Calculated properties

Ti2NbVN4 in C2/m, (001)-plane biaxial strain: +3.6%; GFN1-xTB (tight binding); E(ε) − E(0) 29.16 meV/atom; ⟨σ∥⟩ (tension positive) 13.85 GPa
LiTaO3 (lithium tantalate) in P4/mbm; MACE-MPA-0 (machine-learned potential); formation energy from the elements -2.79 eV/atom [expt.: LiTaO3 (hexagonal, R3c): formation enthalpy -1419.2 kJ/mol (298 K)]
GeC3O8 in C2; GGA-PBEsol; cell volume per atom 8.9 Å³/atom
Cu2Se (copper(I) selenide) in Fm-3m, in the Cu2S lattice; GGA-PBE; mean NN distance 2.417 Å; mean distance d_avg of the 8 nearest atoms from the Se site 2.417 Å
Co4Fe2AlGe in P4/nmm; GGA-PBE; largest on-site spin moment 2.857 μB
Ag2MgHgAs2S6 in P1; PET-OMat-S (machine-learned potential) (remark: without LO-TO splitting); highest optical phonon frequency at Γ 361 cm-1
Al2NP in P3m1, (0001)-plane biaxial strain: -1.5%; PET-OMat-S (machine-learned potential); cell volume per atom 14.9 Å³/atom
WMoS2Se2 in P3m1, +3% biaxial strain in the (0001) plane; HSE06@PBE; calculated bandgap energy 0.96 eV [expt.: WMoS2Se2 (alloy, P63/mmc): optical gap 1.74 eV (nanostructure, UV-Vis absorbance)]
WTa3Se2Te6 in P3m1; revPBE (remark: doubtful); near-Fermi-level density of states (DOS, window half-width ≈ 0.4 eV) 0.606 states/eV per atom
HfW2TiO8 in Cmmm, uniaxial strain ∥ [001]: +0.5%; GGA-PBEsol; near-Fermi-level density of states (DOS, window half-width ≈ 0.4 eV) 0.410 states/eV per atom; E(ε) − E(0) 0.249 meV/atom; uniaxial stress (tension positive) 1.661 GPa
Sn3GeO8 in Pmmm, -1.5% (001) biaxial strain, out-of-plane dimension fixed; HSE06@PBE; calculated bandgap energy 2.95 eV
Zr6FeTe2 in P-62m, +0.75% shear strain between [0001] and [11-20]; LDA; near-Fermi-level density of states (DOS, window half-width ≈ 0.2 eV) 0.905 states/eV per atom
ZrNbN2 in P4/mmm, uniaxial strain ∥ [100]: -0.75%; GGA-PBE; near-Fermi-level density of states (DOS, window half-width ≈ 0.2 eV) 0.461 states/eV per atom; E(ε) − E(0) 0.669 meV/atom; uniaxial stress (tension positive) -2.502 GPa
CuInS2 in P3m1; GGA-PBE (remark: doubtful: it includes the strain energy of another functional's geometry); total energy with respect to the I-42d structure 73.39 meV/atom
Mo6RuNi in Pm-3, uniaxial [001] strain of -4.5%, laterally clamped; GGA-PBEsol; calculated bandgap energy 0.00 eV
AuPdSn2 in P-31m; GGA-PBE (remark: doubtful); near-Fermi-level density of states (DOS, window half-width ≈ 0.4 eV) 0.358 states/eV per atom